First-principles data

r2SCAN gives Al2LuYO6 (P-3m1, no. 164) a lowest zone-centre optic mode frequency (negative when imaginary) of 107.7 cm-1.
MACE-MPA-0 (machine-learned potential) gives L10 PdZn (P4/mmm) (-2% uniaxial strain along [100]) a lowest zone-centre optic mode frequency (negative when imaginary) of 144.2 cm-1.
rev-vdW-DF2 gives a two-dimensional crystal of PtS a lowest zone-centre optic mode frequency (negative when imaginary) of 121.4 cm-1.
PET-OMat-S (machine-learned potential) gives akimotoite (MgSiO3) (R-3) (+1% uniaxial strain along [0001]) a lowest zone-centre optic mode frequency (negative when imaginary) of 258.3 cm-1.
PBE gives MgCaF4 (P4/mmm, no. 123) a lowest zone-centre optic mode frequency (negative when imaginary) of 42.89 cm-1, a ⟨ε∞⟩ of 2.208, a long-wavelength index of refraction (isotropic average) of 1.486 and a linear birefringence (e-ray index minus o-ray index) of 0.007.
In experiments on Al2GaN3 (alloy, P63mc), the refractive index is 2.211 (film, along c, prism coupling at 632.8 nm). PBEsol predicts that Al2GaN3 (P3m1, no. 156) (lattice parameters set to InAl2N3 values) has a lowest zone-centre optic mode frequency (negative when imaginary) of 149.0 cm-1, a ⟨ε∞⟩ of 5.397, a long-wavelength index of refraction (isotropic average) of 2.323 and a linear birefringence (e-ray index minus o-ray index) of 0.011.
PBE predicts that PtZrGe (F-43m, no. 216) has a lowest zone-centre optic mode frequency (negative when imaginary) of 169.9 cm-1, a ⟨ε∞⟩ of 17.80, a long-wavelength index of refraction (isotropic average) of 4.219 and a linear birefringence (e-ray index minus o-ray index) of 0.000.
MACE-MPA-0 (machine-learned potential) predicts that PbAgPtMn (F-43m, no. 216) has a lowest zone-centre optic mode frequency (negative when imaginary) of 68.81 cm-1.
PBEsol+D3(BJ) predicts that BeLiAs (P4/nmm, no. 129) (+2.25% (110) biaxial strain, out-of-plane dimension fixed) has a lowest zone-centre optic mode frequency (negative when imaginary) of 110.1 cm-1.
PBE gives HfZrCN (P4/mmm) (at 4.5 GPa) a lowest zone-centre optic mode frequency (negative when imaginary) of 187.5 cm-1.
PBE predicts that thortveitite-type Mg2As2O7 (C2/m) (-1.5% biaxial strain in the (010) plane) has a lowest zone-centre optic mode frequency (negative when imaginary) of -105.7 cm-1.
PET-OMat-S (machine-learned potential) gives AlYN2 (P3m1, no. 156) a lowest zone-centre optic mode frequency (negative when imaginary) of 62.71 cm-1.